With DFT-PBEsol, we obtain for WNi2 (space group I4/mmm, #139) (at the lattice parameters of NbNi2) a stiffness matrix element C44 of 91.39 GPa.
With DFT-HSE06, we obtain for Cd4Ag4Bi3Sb (space group I4mm) a volume per atom of 24 A^3/atom.
Calculations on YAuOS (space group Cmme, #67) with DFT-HSE06 yield an effective mass of electrons of 0.89 m_e.
Calculations on D03 Fe3Ge (+2% isotropic strain within the (110) plane) with DFT-PBEsol yield a magnetic moment per atom of 1.3 μB per atom. As measured, unstrained Fe3Ge (Fm-3m) has a saturation moment per atom of 1.323 μB (saturation magnetisation).
With DFT-HSE06, we obtain for CaLaZn (space group I4mm, #107) (remark: doubtful: it includes the strain energy of another functional's geometry) a heat of formation of -0.2 eV per atom.
With DFT-HSE06, we obtain for Be4Zn2Se5Te (space group P3m1, #156) (+0.5% isotropic strain within the (0001) plane) a volume per atom of 20 A^3/atom.
Calculations on NbVB6 (space group Cm, #8) (at the lattice parameters of MnVB6) with TPSS yield a density of electronic states g(E) within roughly 0.2 eV on either side of the Fermi level of 0.145 states/eV per atom.
With DFT-r2SCAN, we obtain for TiCo3Al5 (space group Imm2, #44) a volume per atom of 15 A^3/atom.
Calculations on MgHgS2 (space group P3m1, #156) with PBEsol+D3(BJ) yield an effective mass of electrons of 0.12 m_e.
Calculations on V7Cu (space group Im-3m, #229) with DFT-r2SCAN yield a volume per atom of 13 A^3/atom.
Calculations on Na2Mg2AsP (space group P-4m2) (on the lattice of Na2Cd2AsP) with DFT-HSE06 yield an effective mass of electrons of 0.13 m_e.
With r2SCAN+D3(BJ), we obtain for C4H6N4O3Te2 (space group P-1, #2) a computed minimum vertical band gap of 2.757 eV.
Calculations on Rh3IrAl4 (space group P4/mmm, #123) with SevenNet-0 (machine-learned potential) yield a wavenumber of the lowest-lying optical phonon at the Brillouin zone centre (negative if imaginary) of 60.60 cm⁻¹.
With r2SCAN+rVV10, we obtain for RuO4 (space group C2/c, #15) (+2% isotropic strain within the (001) plane) a strain energy of 0.645 meV atom⁻¹ and a mean in-plane stress σ∥ (positive = tensile) of 0.688 GPa.
With LAK, we obtain for Ge3Bi2S6 (space group R3m, #160) (at 0.5 GPa) a density of electronic states g(E) within roughly 0.4 eV on either side of the Fermi level of 0.173 states/eV per atom.
Calculations on Mg4La2PtCd (space group Amm2, #38) with DFT-r2SCAN yield a volume per atom of 25 A^3/atom.